Calculated properties

compound; space group; system; functional; calculated band gap [eV]; experiment
NaBeP; P4/nmm; -; LC-ωPBE; 6.75; -
Co₂HfSi₂; Fmmm; -; hybrid DFT (HSE06); 0.00; -
Ba₃Y₄O₉; R3; -; evGW0@PBEsol; 5.07; band gap = 5.59 eV (powder, diffuse reflectance)
WV₃C₄; Pmm2; lattice fixed to that of WMo₃C₄; HISS; 0.00; -
NaNO₂; Amm2; -; hybrid DFT (HSE06); 3.37; NaNO2 (ferroelectric): optical gap = 3.14 eV (single crystal, 293 K)
SrBeSbH; P3m1; -; r2SCAN+D3(BJ)-ATM; 1.74; -
Fr₆Te₂SeS; P3; -; DD-RSH-CAM; 3.13; -
AlBN₂; P-4m2; P = 5 GPa; LAK; 3.60; -
Ca2BeSbBi; Cmc21; -; DD-PBE0; 0.68; -
Zr₃CN₂; Cm; -; hybrid DFT (HSE06); 0.00; -
Fr2SeS2; Cmc21; -; hybrid DFT (HSE06); 2.16; -
Au₃AlGa₂Se₆; C2/m; -; rMS-RPBEl; 0.36; -
Y2Mn3FeAl4C2; Fmmm; -; DFT (PBEsol); 0.00; -
Sr₄Cl₃FAt₄; I-42m; -; HSE06+D3; 4.12; -
InGa3P3As; Amm2; +0.5% uniaxial strain along [001]; SCAN; 1.08; -
GeSi₁₁; Pmm2; -; hybrid DFT (HSE06); 1.16; -
InGa₃P₂Sb₂; P-4m2; (001) biaxial strain, ε = -1%; r2SCANh; 0.85; -
CaAuGe; P-6m2; -; DFT (PBEsol); 0.00; -
Pd₄Zn₂GaSn; P4/mmm; -; GAM; 0.00; -
Cs2MoOBr5; I4mm; +1.5% biaxial strain in the (001) plane; hybrid DFT (HSE06); 2.56; -
AuIn; P6₃/mmc; -; hybrid DFT (HSE06); 0.00; AuIn (phase not stated): band gap = 0 eV (a metal, no gap)
KTlCu₄Nb₂S₈; Pm; (100) biaxial strain, ε = -1%; DD-RSH-CAM+SOC; 2.99; -
LaMn₂Al₂C; P4/mmm; -; SCAN+rVV10; 0.00; -
Li₂GeF₆; P-31m; lattice fixed to that of Li₂PbF₆; RS-DDH; 11.36; -
HfCoCuAl; Pmm2; -; hybrid DFT (HSE06); 0.00; -
CsYHgF₆; P312; -; hybrid DFT (HSE06); 5.42; -
Sc₃InN₄; Cmmm; +4.5% equibiaxial strain in (001), other strain components zero; DFT (PBEsol); 0.59; -
Ta4Cr3; P6/mmm; -; HISS+SOC; 0.00; -
NaICl₂; C2/c; -; DFT (PBEsol); 1.70; -
HfGeO₄; Cmmm; (001) biaxial strain, ε = +3%; DD-r2SCANH; 4.05; -
Ga2SiGeTe2; Cm; -; hybrid DFT (HSE06); 1.04; -
EuLaPd₂Sb₂; P-3m1; -; hybrid DFT (HSE06); 0.00; -